DFT results

According to HSE06+SOC, holes in Li2CeN2 (space group P-3m1) has a Seebeck coefficient at 900 K and a carrier concentration of 1e+18 cm⁻³ of 772 uV/K, a Seebeck coefficient at 900 K and a carrier concentration of 1e+19 cm⁻³ of 574 uV/K, a Seebeck coefficient at 900 K and a carrier concentration of 1e+20 cm⁻³ of 379 uV/K and a Seebeck coefficient at 900 K and a carrier concentration of 1e+21 cm⁻³ of 208 uV/K.

According to r2SCAN+SOC, Al2MgSi2 (space group P-3m1) (remark: The undoped crystal's own electrons and holes change the coefficient by 10 μV/K or more up to 10²¹ per cm³ at 300 K, up to 10²¹ at 600 K and up to 10²¹ at 900 K, and the second set's often at heavier doping and lower temperature too. Those values, of which some even have their sign reversed, hang on the overlap, and on giving electrons and holes the same relaxation time. r2SCAN can close a real gap. HSE06 gives these bands no gap) has a thermopower S (undoped, T = 300 K) of -16 uV/K, a thermopower S (undoped, T = 600 K) of -29 uV/K and a thermopower S (undoped, T = 900 K) of -39 uV/K.

According to r2SCAN and r2SCAN+rVV10, MgAl2Te4 (space group I-4) has a no of 2.507 and an index of refraction for c-polarized light of 2.547.

According to r2SCAN+rVV10, CrMo2Se2S4 (space group R3m) has a 1D u_rms(Cr) at 298 K of 0.081 Å, a 1D u_rms(Mo) at 298 K of 0.066 Å, a 1D u_rms(Se) at 298 K of 0.086 Å and a 1D u_rms(S) at 298 K of 0.077 Å.

According to r2SCAN, Mg2Ca (space group P6_3/mmc) has a plasma frequency of 4.2 eV, an rms Fermi velocity √⟨v_F²⟩ of 0.60 ×10⁶ m/s, a sum of the spin-up and spin-down DOS at the Fermi energy of 0.54 per eV per atom, an electron–phonon mass-enhancement parameter λ of 0.21, an electron–phonon transport coupling constant λtr of 0.19 and a phonon energy ħω where cumulative λtr(ω) reaches λtr/2 of 20 meV.

According to PBEsol, GSO (gadolinium oxyorthosilicate) has a vibrational frequency with the highest IR intensity of 912 cm-1, an integrated IR intensity (strongest peak) of 729 km/mol, a sum of IR intensities of 6438 km/mol and a highest polar LO phonon frequency of 1025 cm-1.

According to r2SCAN+U+rVV10 and HSE06, K3NaFeCl6 (space group C2/c) has a static dielectric constant ε0 of 5.6.

According to r2SCAN, Nd4Na5Si4O16F (space group I-4) has a largest linear electro-optic coefficient of 0.35 pm/V, a (n³r)_max of 1.83 pm/V and a maximum electro-optic figure of merit n³r/ε (ε along the field) of 0.13 pm/V.

At the HSE06+SOC level, electrons in SbSe (space group Imm2) shows a Seebeck coefficient at 600 K and a carrier concentration of 1e+18 cm⁻³ of 17 uV/K, a Seebeck coefficient at 600 K and a carrier concentration of 1e+19 cm⁻³ of -36 uV/K, a Seebeck coefficient at 600 K and a carrier concentration of 1e+20 cm⁻³ of -170 uV/K and a Seebeck coefficient at 600 K and a carrier concentration of 1e+21 cm⁻³ of -53 uV/K.

At the r2SCAN+rVV10 level, Bi2RhHo6 (space group P-62m) shows a r.m.s. amplitude of thermal vibration of Ho along the c-axis at T = 298 K of 0.107 Å, an rms displacement of Ho perpendicular to c at 298 K of 0.094 Å, a r.m.s. amplitude of thermal vibration of Rh along the c-axis at T = 298 K of 0.086 Å, an rms displacement of Rh perpendicular to c at 298 K of 0.172 Å, a r.m.s. amplitude of thermal vibration of Bi along the c-axis at T = 298 K of 0.090 Å and an rms displacement of Bi perpendicular to c at 298 K of 0.086 Å.

At the r2SCAN+rVV10 level, ZrLa3Sb5 (space group P6_3/mcm) shows a highest lattice vibrational frequency of 224 cm-1, a centroid of the phonon DOS of 111 cm-1, a ΘD from the first moment of the phonon DOS of 213 K, a width of the widest forbidden frequency range between phonon bands of 0 cm-1, a zero-point energy of 20.6 meV atom⁻¹ and an isochoric specific heat capacity (298 K) of 0.196 J g⁻¹ K⁻¹. When it is measured, the Debye temperature is 233 K (calorimetric, relaxation calorimetry).

At the r2SCAN level, zinc hexafluorostannate (ZnSnF6) (space group R-3) shows a vibrational frequency with the highest IR intensity of 559 cm-1, an integrated IR intensity (strongest peak) of 663 km/mol, a sum of IR intensities of 1826 km/mol and a highest polar LO phonon frequency of 637 cm-1.